DFT results

Calculations on Co7Ge6Hf4 (Im-3m) (+1.5% (110) biaxial strain, out-of-plane dimension fixed) with rev-vdW-DF2 yield an electronic density of states near the Fermi level (within about 0.4 eV) of 0.510 states/eV per atom.
Calculations on tetragonal KNbO3 with WC yield an electron band mass of 0.38 m_0.
Experiment gives unstrained ZrTe2 (P-3m1) a density of 6.38 g/cm³. Experiment gives unstrained ZrTe2 (hexagonal, P-3m1) a = 3.952, c = 6.66 Å. With PBE+D3(BJ), we obtain for ZrTe2 (P-3m1) (-2% biaxial strain in the (0001) plane) a cell parameter a of 3.786 Å, a length of lattice vector c of 6.579 Å, a crystallographic density Dx of 7.042 g cm⁻³, a mean nearest-neighbour distance of 2.869 Å, a d_min(Te–first shell) of 2.869 Å and a longest Te bond length in the first coordination shell of 2.869 Å.
Calculations on Cd2Sc (Fd-3m) (fixed ScAl2 cell) with r²SCAN yield a mean nearest-neighbour distance of 2.825 Å and a mean bond length between the Cd site and its 6 nearest neighbours of 2.671 Å.
With GGA-PBEsol, we obtain for AsFeNa (P4/nmm) (-2.4% isotropic strain within the (001) plane) a strain energy of 8.631 meV per atom and an average in-plane stress (tensile positive) of -3.386 GPa.
With PBE+U, we obtain for Ca2CrGaO5 (Ima2) a maximum atom-resolved spin moment of 2.880 μ_B.
With GGA-PBEsol, we obtain for CaPb2Sn3O9 (P4mm) an atomic volume of 14 Å³ per atom.
In experiments on unstrained MgO3Si (enstatite, Pbca), the band gap is 8.8 eV (300 K, normal-incidence specular reflectance). Calculations on MgO3Si perovskite (-0.75% strain applied along the [100] axis) with DFT-LDA yield a calculated bandgap energy of 5.9 eV.
With GGA-PBE, we obtain for AgAu2Sn (P-6m2) (remark: doubtful: it includes the strain energy of another functional's geometry) a formation energy from the elements of 0.0 eV per atom.
Calculations on GeHfNbO8Zr (I-4) with GGA-PBEsol yield an atomic volume of 11 Å³ per atom.
With GGA-PBE, we obtain for RuPdZn2 (Pmm2) (+1% biaxial strain in the (010) plane) an electronic density of states near the Fermi level (within about 0.2 eV) of 0.732 states/eV per atom and a ⟨vF⟩ of 3.543 10⁵ m/s.
As measured, InS (Pnnm) has a formation enthalpy of -138.1 kJ/mol (298.15 K). Calculations on InS (P-6m2) with SCAN (remark: doubtful: it includes the strain energy of another functional's geometry) yield a formation energy from the elements of -0.7 eV per atom.
With GGA-PBEsol, we obtain for SnGe2SiO8 (P3) (at 10 GPa) a mh* (harmonic average over directions) of 1.566 m_0.
With PET-OMAD-S (machine-learned potential), we obtain for Mg6O12SeW (R-3) an atomic volume of 11 Å³ per atom.
With Stillinger-Weber (force field), we obtain for HgZn3Te4 (Amm2) (-1% uniaxial strain along [010]) a strain energy of 0.513 meV per atom and a uniaxial normal stress (compression negative) of -0.556 GPa.
With PBE+D3(BJ), we obtain for SSe4TeZr3 (P3m1) a formation energy from the elements of -1.3 eV per atom.
When Ga0.5In0.5As (alloy, F-43m) is measured, the band gap is 0.72 eV (polycrystal, 300 K, direct, n = 5e16 to 2.5e18 cm-3, photoconductivity). With PBEsol0, we obtain for InGaAs2 (Pmn21) a calculated bandgap energy of 1.2 eV.
With r²SCAN, we obtain for δ-NTa an electronic density of states near the Fermi level (within about 0.4 eV) of 0.410 states/eV per atom.
With PET-OMat-S (machine-learned potential), we obtain for PtIn2 (Fm-3m) a G_VRH of 22.58 GPa, a Hill Young's modulus EH of 62.32 GPa, a single-crystal elastic constant C11 of 112.7 GPa, a single-crystal elastic constant C12 of 73.48 GPa and a single-crystal elastic constant C44 of 24.83 GPa.
With PET-MAD-S 1.6 (machine-learned potential), we obtain for Hg3Pb2SeTe4 (Imm2) a formation energy from the elements of -0.3 eV per atom.
Calculations on Bi3Li2NaS6 (C2/m) (-1.5% isotropic strain within the (010) plane) with r²SCAN yield a frequency of the lowest Γ-point optical mode (negative values denote imaginary frequencies) of 45.77 cm⁻¹, an average ε∞ of 8.392 and a mean long-wavelength refractive index of 2.897.
Calculations on ordered Ge0.5Sn0.5O2 (P21/c) (+1.6% isotropic strain within the (001) plane) with r²SCAN yield a strain energy of 5.984 meV per atom and an average in-plane stress (tensile positive) of 5.441 GPa.
Experimentally, Sb (R-3m) has a highest zone-centre phonon of 150.8 cm⁻¹ (single crystal, 290 K, femtosecond pump-probe reflectivity). Calculations on rhombohedral Sb (R-3m) with DFT-LDA (remark: without LO-TO splitting) yield a highest-frequency Γ mode without LO–TO splitting of 142 cm⁻¹.
With GGA-PBE, we obtain for AgCl5Li4 (R-3m) (+1% strain applied along the [11-20] axis) (remark: doubtful) a mh* (harmonic average over directions) of 2.834 m_0.